DFT results

DFT (LDA) run on Ga3AlPAs3 (R3m), (11-20) surface, 6.0 Å film finished: EA = 5.0 eV
DFT-PBEsol run on rhombohedral B2NP(11-20) (R3m), slab thickness = 5.8 Å finished: EA = 4.3 eV
DFT (LDA) run on rhombohedral Zn3MgS3Se(11-20) (R3m), slab thickness = 3.9 Å finished: EA = 3.4 eV
PBE+rVV10L run on monoclinic ordered GaTe0.25Se0.75 (P2/m), freestanding sheet, 2 layers thick finished: EA = 4.2 eV
HSE06@PBE run on Na2LiGa3S3Se3 (P31m), (10-10) surface, 5.6 Å film (remark: doubtful: the cells may differ in a second way, such as a distortion that only some of them made, so their differences needn't come from the stated change) finished: EA = 2.9 eV
HSE06@PBE run on SnO2 (P63mc), sheet, 2 layers (remark: doubtful) finished: EA = 5.7 eV [experiment: SnO2 (P42/mnm): electron affinity 4.5 eV]
vdW-DF-cx run on α-SnO (P4/nmm), sheet, 2 layers finished: EA = 3.6 eV [experiment: SnO (P4/nmm): electron affinity 3.8 eV (printed film about 4 nm thick, UPS)]
DFT-PBEsol run on monoclinic GaIn2As2Sb(0 1 0) (Cm), slab thickness = 6.4 Å finished: EA = 4.6 eV
WC run on InGa2N3 (Cmc21), (100) surface, 9.9 Å film finished: EA = 4.7 eV
DFT-r2SCAN run on alpha-quartz SiO2 (P3221), (0001) surface, 11.0 Å film finished: EA = 4.5 eV [experiment: SiO2 (amorphous): electron affinity 0.9 eV (298 K)]
DFT-r2SCAN run on In2Ga3PAs4 (R3m), (11-20) surface, 6.1 Å film finished: EA = 4.6 eV
rSCAN run on hexagonal diamond tin(0001), 11.3 Å film with H-terminated surfaces finished: EA = 4.5 eV
DFT-PBE run on trigonal tin germanide (SnGe2) (P3m1), (11-20) slab, 8.5 Å film with H-terminated surfaces finished: EA = 3.7 eV
HSE06@PBE run on Mo2STe3 (Pmc21), sheet, 1 layer (remark: doubtful) finished: EA = 3.2 eV
DFT-PBE run on rhombohedral zinc silicon nitride (ZnSiN2) (R-3m), (11-20) slab, slab thickness = 8.5 Å finished: EA = 4.1 eV
HSE06@PBE run on 2H-molybdenum ditelluride (P6_3/mmc), freestanding sheet, 2 layers thick finished: EA = 3.5 eV [experiment: MoTe2 (P63/mmc): electron affinity 4.14 eV (film, 5.6 nm, UPS valence edge combined with the Tauc gap)]
r2SCAN+D3(BJ) run on BiSb5Te9 (Cm), sheet, 1 layer finished: EA = 4.2 eV
SCAN run on tetragonal lead tin telluride (PbSn4Te5) (I4/mmm), (1 1 0) slab, slab thickness = 6.4 Å finished: EA = 3.5 eV
BLYP run on A-type yttrium oxide(0001), slab thickness = 17.3 Å finished: EA = 1.8 eV [experiment: Y2O3 (Ia-3): electron affinity 1.84 eV]
DFT-PBEsol run on InScZnO4 (R3m), (11-20) surface, 8.5 Å film finished: EA = 3.5 eV
DFT-PBEsol run on Sb2SeTe2, freestanding sheet (remark: doubtful) finished: EA = 4.5 eV
DFT-PBEsol run on trigonal CdZn2Hg3S3Se3(10-10) (P31m), slab thickness = 6.2 Å finished: EA = 4.2 eV
DFT-PBE run on InN (F-43m), (110) surface, 7.1 Å film finished: EA = 4.6 eV [experiment: InN (P63mc): electron affinity 5.8 eV]
DFT (LDA) run on ε-indium monoselenide, freestanding sheet, 1L finished: EA = 4.8 eV [experiment: InSe (layered, R3m): electron affinity 4.45 eV (few layers)]